Simulation summary

formula	space group	case	experiment	theory	remark	result
Li2TaNbO6	R3	+0.75% biaxial strain in the (10-10) plane	-	DFT (PBEsol)	doubtful	average electron effective mass 2.24 m_0
WMoS4	Pm	under biaxial strain of -2.4% in the (001) plane	-	PBE+D3(BJ)	-	maximum first-shell bond length around tungsten 2.745 Å; out-of-plane strain ε⊥ for the (001) orientation 2.449 %
AuCuNiSn	Pmn21	-0.5% [001] uniaxial strain	-	DFT (PBE)	-	lattice parameter a 4.445 Å; cell length b 4.760 Å; c-axis lattice parameter 5.876 Å; D_calc 11.70 g cm⁻³; average nearest-neighbor distance 2.700 Å; d_min(Au–first shell) 2.710 Å
Ta2O5 (tantalum pentoxide)	Pbam	-	Ta2O5 (Pmmm): volume = 12.73 Å³/atom (diffraction)	DFT (PBEsol)	-	cell volume per atom 17.4 A^3/atom
Hf3W3C5	Cm	+1% biaxial strain in the (001) plane	-	DFT (PBEsol)	-	near-Fermi-level density of states (DOS, window half-width ≈ 0.4 eV) 0.359 states/eV per atom; E_strain 3.541 meV/atom; average in-plane stress (σxx + σyy)/2 (tensile > 0) 4.779 GPa
Mg2SnBr6	-	two-dimensional (2D) nanosheet, under an in-plane biaxial strain of -1.5%	-	DFT (PBE)	-	average nearest-neighbor distance 2.725 Å; vertical height h between the lowest and highest atoms 3.360 Å; d_min(Br–first shell) 2.677 Å; maximum first-shell bond length around bromine 2.988 Å
WMo6C7	P-6m2	under biaxial strain of +1.6% in the (11-20) plane	-	r2SCAN meta-GGA	-	near-Fermi-level density of states (DOS, window half-width ≈ 0.4 eV) 0.200 states/eV per atom; E_strain 13.25 meV/atom; average in-plane stress (σxx + σyy)/2 (tensile > 0) 12.72 GPa
Mg2ScTa	Pmm2	under biaxial strain of +2% in the (001) plane	-	vdW-DF2	-	near-Fermi-level density of states (DOS, window half-width ≈ 0.2 eV) 0.888 states/eV per atom
Cd5S2SeTe2	I-4m2	+2.4% [001] uniaxial strain, lateral dimensions fixed	-	AM05	-	theoretical band-gap energy 0.46 eV
Bi2SeTe2	-	sheet, -1% uniaxial strain in its plane, at right angles to a shortest lattice vector	-	DFT (PBE)	-	average electron effective mass 0.10 m_0
Mg2YPO6	Cc	with the lattice vectors of Mg2YVO6	-	DFT (PBE)	doubtful	hole conductivity effective mass (directional harmonic mean) 3.456 m_0
TiRu	Pm-3m	with the lattice vectors of ScRu	-	DFT (PBEsol)	-	near-Fermi-level density of states (DOS, window half-width ≈ 0.2 eV) 0.262 states/eV per atom; mean Fermi speed 6.431 10⁵ m/s